At the r²SCAN level, TiSnSi2O8 (P3m1) shows a mean atomic volume of 21.4 Å^3/atom.
According to MACE-MPA-0 (machine-learned potential), HgMg2ZnS2Se2 (Amm2) has a mean atomic volume of 25.3 Å^3/atom.
According to PET-MAD-S 1.6 (machine-learned potential), Bi3SbSeTe5 (Cm) has a mean atomic volume of 34.6 Å^3/atom.
At the r²SCAN+D3(BJ) level, paraguanajuatite (Bi$_2$Se$_3$) shows a mean atomic volume of 29.0 Å^3/atom. In experiments on Bi2Se3 (R-3m), the volume is 28.38 Å³/atom (diffraction).
At the MACE-MPA-0 (machine-learned potential) level, Mg$_2$ZnO$_3$ (C2/m, #12) shows a mean atomic volume of 9.8 Å^3/atom.
At the GGA-PBEsol level, Ge$_9$Sn$_2$Si (Cm, #8) shows a mean atomic volume of 24.4 Å^3/atom.
According to GGA-PBEsol, SnGe2N4 (P21/m) has a mean atomic volume of 13.7 Å^3/atom.
According to GGA-PBE, CsScCl3 (Pm-3m) has a mean atomic volume of 27.7 Å^3/atom. In experiments on CsScCl3 (P63/mmc), the volume is 28.28 Å³/atom (diffraction).
At the PET-OMat-S (machine-learned potential) level, CuO (P4$_2$/mmc, #131) shows a mean atomic volume of 11.1 Å^3/atom. As measured, CuO (C2/c) has a volume of 10.13 Å³/atom (diffraction).
At the GGA-PBEsol level, Pd2TeSe3 (P21) shows a mean atomic volume of 20.4 Å^3/atom.
According to SevenNet-0 (machine-learned potential), V3Mn (Cmmm) (remark: doubtful: it relaxed to a cell whose proportions differ from the given one's by over 8%) has a mean atomic volume of 12.5 Å^3/atom.
According to GGA-PBE, ordered Zr$_{0.25}$Ti$_{0.75}$B$_2$ (P6/mmm, #191) has a mean atomic volume of 9.0 Å^3/atom.
At the MACE-MPA-0 (machine-learned potential) level, L11 NiCu (R-3m) shows a mean atomic volume of 11.4 Å^3/atom.
At the PET-OMAD-S (machine-learned potential) level, alpha-NaS shows a mean atomic volume of 22.2 Å^3/atom. Experimentally, NaS (R-3m) has a volume of 26.23 Å³/atom (diffraction).
According to GGA-PBE, NbMo$_2$ (P$\bar{3}$m1, #164) has a mean atomic volume of 16.4 Å^3/atom.
At the GGA-PBEsol level, RuCoZnGe (F$\bar{4}$3m, #216) shows a mean atomic volume of 12.3 Å^3/atom.